Within HSE03, YInGaN$_3$ (C2/m) is found to have a theoretical E$_g$ (direct) of 1.783 eV.
RbNa$_5$S$_6$ (Amm2) (+1.5% biaxial strain in the (010) plane) was studied in HSE06, where its theoretical E$_g$ (direct) equals 2.898 eV.
Experimentally, In0.75Ga0.25P (P63mc) has a band gap of 1.6 eV (nanostructure, 10 K, photoluminescence assigned to band-to-band emission). Within PBE+D3(BJ)+SOC, In3GaP4 (P-43m) is found to have a theoretical E$_g$ (direct) of 0.602 eV.
Within LDA, HfSnO4 (P-4m2) is found to have a theoretical E$_g$ (direct) of 1.749 eV.
Within r2SCAN, Al$_4$PSb$_3$ (Pmm2) is found to have a theoretical E$_g$ (direct) of 0.952 eV.
rhombohedral InGaAl2O6 (R3) was studied in HSE06@PBE, where its theoretical E$_g$ (direct) equals 4.760 eV.
La3YO6 (Pm) was studied in HSE06@PBE, where its theoretical E$_g$ (direct) equals 5.756 eV.
In experiments on unstrained Y2O3 (bixbyite, Ia-3), the band gap is 5.5 eV. Y$_2$O$_3$ (yttrium(III) oxide) (Pbcn) (on the lattice of In2O3) was studied in HSE06+D3(BJ)-ATM, where its theoretical E$_g$ (direct) equals 6.174 eV.
RbYTiO$_4$ (I4mm) was studied in HSE06, where its theoretical E$_g$ (direct) equals 4.236 eV.
Ge$_3$SnO$_8$ (C2/m) was studied in HSE06, where its theoretical E$_g$ (direct) equals 3.149 eV.
Na$_2$TaNbO$_6$ (Pmm2) (at 12 GPa) was studied in HSE06@PBE, where its theoretical E$_g$ (direct) equals 4.141 eV.
When AlGa3N4 (alloy, P63mc) is measured, the band gap is 3.95 eV (film, 106 nm, 300 K, spectroscopic ellipsometry). Within HSE06@PBE, AlGa$_3$N$_4$ (P3m1) is found to have a theoretical E$_g$ (direct) of 3.655 eV.